V4W (R-3m) by DFT (PBEsol) => volume 14 Å³ per atom
tetragonal Zr3Ru2Pt (P4/mmm, no. 123) by r²SCAN-L => volume 18 Å³ per atom
trigonal ZrTaSTe3 (P3m1, no. 156) by optB88-vdW => volume 27 Å³ per atom
trigonal Mo4Co3Ni3 (P3m1, no. 156) by r2SCAN meta-GGA => volume 13 Å³ per atom
Au3In (Pmmn) by HSE06 hybrid DFT => volume 18 Å³ per atom [lab value: volume = 17.98 Å³/atom (diffraction)]
CoNiAgSb4 (C2/m), +0.5% biaxial strain in the (010) plane by r2SCAN meta-GGA => volume 21 Å³ per atom
tetragonal lead iron tantalate (P4/mmm, no. 123) by mBEEF (remark: not the ground state) => volume 13 Å³ per atom
rhombohedral Li2ReS3 (R-3c, no. 167) by DFT (PBEsol) => volume 14 Å³ per atom
Sc2PdAg (Fm-3m) by HSE06 hybrid DFT => volume 19 Å³ per atom
orthorhombic Co3Au2AgPb2 (Amm2, no. 38) by DFT (PBEsol) => volume 18 Å³ per atom
tetragonal ordered Ta1.75Nb0.25Au (I4mm, no. 107) by HSE06 hybrid DFT => volume 18 Å³ per atom
Au2Pt7 (P-31m) by HSE06 hybrid DFT => volume 16 Å³ per atom
orthorhombic Nb3W6Ta2Mo (Immm, no. 71), at p = 4.5 GPa by DFT (PBEsol) => volume 16 Å³ per atom
SbAlBr6 (C2/m) by HSE06+D3 => volume 37 Å³ per atom
tetragonal Co5AlCu (I4mm, no. 107), under biaxial strain of +0.8% in the (001) plane by EAM (force field) (remark: doubtful: it relaxed to a cell whose proportions differ from the given one's by over 8%) => volume 12 Å³ per atom
tetragonal Pb2ZnSe2Te (I-4m2, no. 119) by DFT (PBEsol) => volume 34 Å³ per atom